1. BiNa2SbO6 [No. 146]: HSE06+D3(BJ) calculated electronic band gap 3.1 eV
2. ordered Al0.25Ga0.75Sb [No. 215]: PBEsol calculated electronic band gap 0.3 eV
3. ordered CdSe0.75S0.25 [No. 221]: revPBE calculated electronic band gap 0.0 eV
4. 4H diamond (C) [No. 194]: HSEsol calculated electronic band gap 5.7 eV; vs experiment: C (diamond, Fd-3m): band gap = 5.5 eV (bulk)
5. elpasolite ScNaRb2F6: HSE06 calculated electronic band gap 9.4 eV
6. (0 0 1) WZnO4 surface [No. 13], 10.0 Å thick film: PBE calculated electronic band gap 3.2 eV
7. (1 1 0) chalcopyrite MgGeP2 surface, 6.1 Å thick film: HSE06@PBE calculated electronic band gap 1.3 eV; vs experiment: bulk MgGeP2 (sphalerite, F-43m): band gap = 2.0 eV
8. ordered Ba0.5Sr0.5ZrO3 [No. 225]: PBE0@PBE calculated electronic band gap 5.8 eV
9. ordered AgCl0.6Br0.4 [No. 71]: HSE06@PBE calculated electronic band gap 2.1 eV
10. (0 0 1) scheelite NbLaO4 surface, 8.6 Å thick film: HSE06@PBE calculated electronic band gap 6.0 eV; vs experiment: NbLaO4 (C2/c): optical gap = 4.35 eV (from a fit that allows for excitons, at an unstated temperature, by diffuse reflectance, on a powder)
11. BiSb3Se6 [Cm], sheet, 1 layer: LDA calculated electronic band gap 0.5 eV
12. HfZrS4 [C2/m]: HSE06 calculated electronic band gap 1.5 eV